Computed values

Formula, Symmetry, Case, measured, Theory, Remark, Result
VBiNa4O6, "C2/c, monoclinic", -, -, PBE+U, -, formation energy from the elements -1.94 eV/atom
ordered PtSi0.25Sn0.75, "Pm, monoclinic", -, -, PET-MAD-S 1.6 (machine-learned potential), without LO-TO splitting, maximum zone-center phonon frequency (no LO-TO splitting) 321 1/cm
kesterite SnHgCu2Se4, -, -1% (001) biaxial strain, unstrained SnHgCu2Se4 (I-42m): volume 24.25 Å³/atom (diffraction), GGA-PBE, -, volume per atom 25.4 Å³/atom
MoWS2Se2, "Pm, monoclinic", -, "MoWS2Se2 (alloy, P63/mmc): optical gap 1.74 eV (nanostructure, UV-Vis absorbance)", r²SCAN, -, calculated band-gap energy 0.86 eV
ilmenite magnesium metastannate, -, -, -, rigid-ion Morse (force field), -, volume per atom 11.5 Å³/atom
Al2Ru4NbTi, "R-3m, rhombohedral", -1% (0001) biaxial strain, -, r²SCAN, -, volume per atom 14.1 Å³/atom
SnCu2Ag, "R-3m, rhombohedral", at 4.5 GPa, -, GGA-PBEsol, -, volume per atom 14.9 Å³/atom
ReMo2TiTe8, "P-6m2, hexagonal", at 1 GPa, -, rev-vdW-DF2, -, volume change -2.700 %
CoFe3LaB, "P6/mmm, hexagonal", -, -, GGA-PBE, -, formation energy from the elements -0.12 eV/atom
MoW2NbO8, "Cmmm, orthorhombic", -, -, GGA-PBE, -, formation energy from the elements -2.05 eV/atom
Mo2W2Se7Te, "Cm, monoclinic", -, -, optB88-vdW, doubtful: it includes the strain energy of another functional's geometry, formation energy from the elements -0.50 eV/atom
Ni2Co2RuSi10, "R3m, rhombohedral", uniaxial strain ∥ [1-100]: -1.5%, -, GGA-PBEsol, -, cell length a 3.746 Å; cell length c 47.72 Å; ρ 5.244 g/cm³; mean nearest-neighbour distance 2.297 Å; shortest Co nearest-neighbour distance 2.260 Å; maximum first-shell bond length around cobalt 2.334 Å
ordered PbS0.75Se0.25, "R-3m, rhombohedral", uniaxial strain ∥ [0001]: -1.6%, -, PBE0, -, calculated band-gap energy 1.33 eV
ordered Sn0.5Si0.5O2, "C2, monoclinic", -2.4% (010) biaxial strain, -, HSE06@PBE, -, calculated band-gap energy 4.21 eV
VHfN2, "Ama2, orthorhombic", -, -, GGA-PBE, -, net spin moment 0.09 Bohr magnetons per atom
AlB2-type YB2, P6/mmm, -, "a = 3.298, c = 3.843 Å (hexagonal), density 5.07 g/cm³ (AlB2 type, X-ray density)", GGA-PBE, -, cell length a 3.292 Å; cell length c 3.851 Å; ρ 5.077 g/cm³; mean nearest-neighbour distance 2.169 Å; shortest Y nearest-neighbour distance 2.706 Å; maximum first-shell bond length around yttrium 2.706 Å
Al3P2As, "C2221, orthorhombic", -, -, GGA-PBEsol, -, formation energy from the elements -0.52 eV/atom
Hg4Sn2S5Te, P3m1, at 0.5 GPa, -, r²SCAN, -, volume per atom 22.9 Å³/atom
wurtzite aluminum phosphide, -, -, -, WC, -, me* 0.32 m_e
gallium telluride (GaTe), -, "sheet, +1.6% equibiaxial in-plane strain", -, GGA-PBE, -, mean nearest-neighbour distance 2.601 Å; z_max − z_min of the atomic positions 4.968 Å; shortest Ga nearest-neighbour distance 2.479 Å; maximum first-shell bond length around gallium 2.722 Å
Si2GeN4, P21/m, +2% uniaxial strain along [010], -, GGA-PBEsol, -, cell length a 7.708 Å; unit cell dimension b 3.025 Å; cell length c 7.740 Å; ρ 3.911 g/cm³; mean nearest-neighbour distance 1.752 Å; shortest Ge nearest-neighbour distance 1.830 Å
Pt2STe, -, "sheet, +0.5% uniaxial strain along a shortest lattice vector", -, WC, -, DOS near EF (about ±0.2 eV) 0.557 states/eV per atom
SnSi5C6, "C2, monoclinic", -, -, r²SCAN, -, calculated smallest direct gap 1.845 eV
Al2InSb3, "P3m1, trigonal", at the lattice parameters of InGa2Sb3, -, r²SCAN, -, calculated band-gap energy 0.89 eV